Fe1 O4 Ru1 [Imm2] was studied in CHGNet 0.3.0 (machine-learned potential), where its volume per atom equals 11 Å^3/atom.

Within r2SCAN, Ge1 Ni3 Si2 [Pmm2] (applied [001]–[100] shear of +6.75%) is found to have a N(E) within ~0.4 eV of E$_F$ of 0.288 states/eV per atom, a strain energy E$_s$ of 19.46 meV atom⁻¹ and a shear stress component of 7.625 GPa.

Within HISS, Ga2 Ni2 Sr1 [P4/nmm] is found to have a calculated VBM–CBM gap of 0.0 eV.

Within r2SCAN, HBr phase III (under biaxial strain of +1.2% in the (001) plane) is found to have a calculated minimum direct band gap of 5.160 eV.

Within r2SCAN, Ag2 As2 Au1 K3 [C2/m] (under biaxial strain of -1.2% in the (001) plane) is found to have a unit cell dimension a of 10.42 Å, a lattice parameter b of 5.864 Å, a c lattice constant of 8.015 Å, a ρ of 5.199 g/cm³, a mean NN distance of 2.885 Å and a shortest center-to-vertex distance in the As coordination polyhedron of 2.522 Å.

Ag1 Sn1 Sr1 [P-62m] was studied in HSE12s, where its calculated VBM–CBM gap equals 0.0 eV.

C1 Ga1 Ti2 [R3m] (uniaxially strained by -1% along [1-100]) was studied in LDA, where its calculated VBM–CBM gap equals 0.0 eV.

Within vdW-DF2, Se2 Sn3 Te4 [P-6m2] is found to have a N(E) within ~0.2 eV of E$_F$ of 0.510 states/eV per atom.

Co5 Cr1 [P4/mmm] was studied in PBEsol, where its ΔE$_f$ equals 0.1 eV/atom.

Ge2 Mo1 Ni3 Si2 [Amm2] was studied in MS2 (remark: doubtful: it includes the strain energy of another functional's geometry), where its ΔE$_f$ equals -0.1 eV/atom.

C1 Mn2 [I4/mcm] (same cell size and shape as Mn$_2$B) was studied in PBEsol+DMFT, where its max. long-lived d moment (PM state) equals 0.725 μB, its maximum equal-time d-shell moment equals 2.088 μB and its effective mass enhancement equals 1.858.

As2 Cd2 O7 [P-1] was studied in rSCAN, where its lowest photon energy hν with α ≥ 10 μm⁻¹ equals 4.405 eV, its reflectivity R(λ = 589 nm) equals 9.636 %, its real part of the complex refractive index at 589 nm equals 1.900, its 589 nm extinction coefficient equals 0.000, its real part of the complex refractive index at 193 nm equals 1.918 and its 193 nm extinction coefficient equals 0.613.

Within PBEsol+DMFT, MgAgAs-type ErNiSb (under biaxial strain of -1% in the (110) plane) is found to have a max. long-lived d moment (PM state) of 0.000 μB and a maximum equal-time d-shell moment of 0.953 μB.

Ta2NbSbO10 [Pm] was studied in rev-vdW-DF2 (remark: doubtful), where its effective mass of electrons equals 1.15 mₑ.

Ga1 Pd1 Sr1 [P-62m] was studied in r2SCAN (remark: without LO-TO splitting), where its highest optical phonon frequency at Γ equals 168 cm⁻¹.

Within HSE06, post-perovskite MgGeO$_3$ (under biaxial strain of +0.5% in the (001) plane) is found to have a calculated VBM–CBM gap of 4.6 eV. Experiment gives unstrained MgGeO3 (Pbca) an optical gap of 5.68 eV (polycrystal, 295 K, diffuse reflectance).

Pb3Si3N8 [P-6] (+1.6% biaxial strain in the (0001) plane) was studied in MS1, where its calculated minimum direct band gap equals 0.229 eV.

Within r²SCAN+D3(BJ), AgIn4 [R-3m] is found to have a N(E) within ~0.2 eV of E$_F$ of 0.426 states/eV per atom.

Within r2SCAN, YRuPO [P4/nmm] is found to have a N(E) within ~0.2 eV of E$_F$ of 0.279 states/eV per atom.

Within PET-MAD-S 1.6 (machine-learned potential), Bi1 Cl6 Cs1 [R-3m] (remark: without LO-TO splitting) is found to have a highest optical phonon frequency at Γ of 296 cm⁻¹.

Cr1 Te6 V2 [C2/m] was studied in SevenNet-l3i5 (machine-learned potential) (remark: doubtful: it includes the strain energy of another functional's geometry), where its ΔE$_f$ equals -0.3 eV/atom.

C$_{14}$H$_{14}$N$_4$O$_6$ [P-1] (uniaxially strained by -1.5% along [100]) was studied in rVV10, where its strain energy E$_s$ equals 0.138 meV atom⁻¹ and its longitudinal stress in uniaxial tension (+) or compression (−) equals -0.148 GPa.

Within SevenNet-0 (machine-learned potential), Cu1 F2 Li1 Pb2 S2 [P-4m2] is found to have a lowest ω$_{opt}$(Γ) (< 0 if imaginary) of 38.14 cm⁻¹.

C$_3$H$_{20}$N$_4$O$_{10}$ [Fmm2] (at a pressure of 3 GPa) was studied in r²SCAN+D3(BJ)-ATM, where its volume per atom equals 7 Å^3/atom. Measurements on C3H20N4O10 (Fmm2) at ambient pressure find a volume of 8.10 Å³/atom (diffraction).